DFT results

| Crystal | Space group | System | observed | Theory | Remark | Result |
|---|---|---|---|---|---|---|
| cubic barium titanium oxide | Pm-3m, #221 | -1% (111) biaxial strain | unstrained BaTiO3 (cubic perovskite, Pm-3m): a = 4.012 Å (cubic phase, stable above 393 K); unstrained BaTiO3 (cubic, Pm-3m): density 6.02 g/cm³ | GGA-PBE | - | lattice constant a 4.013 Å; calculated density 5.991 g/cm^3; average nearest-neighbor distance ⟨dNN⟩ 2.170 Å; shortest Ba nearest-neighbour distance 2.823 Å; longest Ba–X distance (X = first-shell neighbor) 2.852 Å; (111) out-of-plane strain 0.516 % |
| LaB2 | P6/mmm | +3% biaxial strain in the (11-20) plane | - | GGA-PBE | - | volume per atom 14.3 Å3/atom |
| NaCl-type potassium iodide | - | at 1.5 gigapascals | KI (Fm-3m) at ambient pressure: melting point 680 °C, or 953 K | r²SCAN | - | hole effective mass (harmonic mean over directions) 0.963 m0; m.p. 1191 K |
| fcc nickel | - | - | ordered moment 0.6 μB (for Ni, reduced to saturation at 0 K) | LDA (VWN) | - | DOS near EF (about ±0.2 eV) 1.776 states/eV per atom; avg. Fermi velocity vF 2.713 10⁵ m/s; spin polarization ratio near the Fermi energy -79.83 %; maximum local spin moment 0.646 μB |
| Ag2CuIn | P3m1 | - | - | PET-MAD-S 1.6 (machine-learned potential) | without LO-TO splitting | top zone-centre optical mode 221 cm^-1 |
| monoclinic O6Ti2Zr | C2, #5 | -1.5% (100) biaxial strain | - | GGA-PBEsol | - | electron effective mass m* 1.34 m0 |
| rhombohedral SSeZn2 | R3m, #160 | ε = +2.25% along [1-100], all other strain components zero | - | HSE06@PBE | - | computed Eg (direct) 2.230 eV |
| zinc-blende indium(III) phosphide | F-43m, #216 | +1% (001) biaxial strain | unstrained InP (F-43m): volume 25.27 Å³/atom (diffraction) | DFT-LDA | - | volume per atom 25.1 Å3/atom |
| SnCuPF | P4/mmm | - | - | GGA-PBEsol | - | volume per atom 16.9 Å3/atom |
| hexagonal GeHfRh | P-62m, #189 | +1% [0001] uniaxial strain | - | r²SCAN | - | mean transverse normal strain -0.374 % |
| hexagonal zinc telluride | P6_3mc, #186 | - | ZnTe (F-43m): highest zone-centre phonon 176.8 cm⁻¹ (inelastic neutron scattering at room temperature) | GGA-PBE | without LO-TO splitting | top zone-centre optical mode 174 cm^-1 |
| orthorhombic NbO6Pb2Tl | Amm2, #38 | - | - | GGA-PBE | doubtful: it includes the strain energy of another functional's geometry | formation enthalpy -1.49 eV/atom |
| Ge2SbGaTe5 | P3m1 | - | - | r2SCAN+rVV10 | - | DOS near EF (about ±0.2 eV) 0.229 states/eV per atom |
| rock-salt magnesium selenide | - | - | bulk modulus 62.8 GPa (powder, energy-dispersive X-ray diffraction under pressure) | PBE+SOC | - | K0 61 GPa |
| tetragonal Te5Tl2 | I4/m, #87 | +0.8% (110) biaxial strain | - | DFT-LDA | - | computed E_gap 0.00 eV |
| tetragonal Ga6NaSr | P4/mmm, #123 | - | - | MACE-MPA-0 (machine-learned potential) | - | volume per atom 21.6 Å3/atom |
| orthorhombic As2CrMn | Pmc2_1, #26 | - | - | MACE-MPA-0 (machine-learned potential) | - | K0 60 GPa |
| rutile germanium oxide | - | +1.5% (001) biaxial strain | unstrained GeO2 (rutile-type, P42/mnm): highest zone-centre phonon 873 cm⁻¹ (300 K, micro-Raman spectroscopy) | GGA-PBE | without LO-TO splitting | top zone-centre optical mode 762 cm^-1 |
| hexagonal S2SeZn3 | P6_3mc, #186 | - | - | PBEsol+D3(BJ) | - | energy difference ΔE with respect to the P3m1 arrangement having 33% dissimilar-atom pairs 0.045 meV atom⁻¹ |
| trigonal As2Mn2Sr | P-3m1, #164 | - | - | r²SCAN | not the ground state | net magnetization 1.32 μB/atom |
| monoclinic CoFe4Ni | Pm, #6 | - | - | PET-OMat-S (machine-learned potential) | - | modulus of rigidity (Hill average) 73.99 GPa; isotropic Young's modulus in the Voigt–Reuss–Hill (VRH) scheme 194.0 GPa |
| trigonal CN2NbZr2 | P-3m1, #164 | - | - | PET-OMat-S (machine-learned potential) | without LO-TO splitting | top zone-centre optical mode 584 cm^-1 |
| AgCrSeTe | R3m | -1.5% biaxial strain in the (0001) plane | - | MACE-MPA-0 (machine-learned potential) | - | E_strained − E_unstrained 2.274 meV atom⁻¹; average in-plane normal stress (+ tensile, − compressive) -0.814 GPa |
| Zn8S3Se3Te2 | P3m1 | - | - | PBE+D3 | - | computed Eg (direct) 0.345 eV |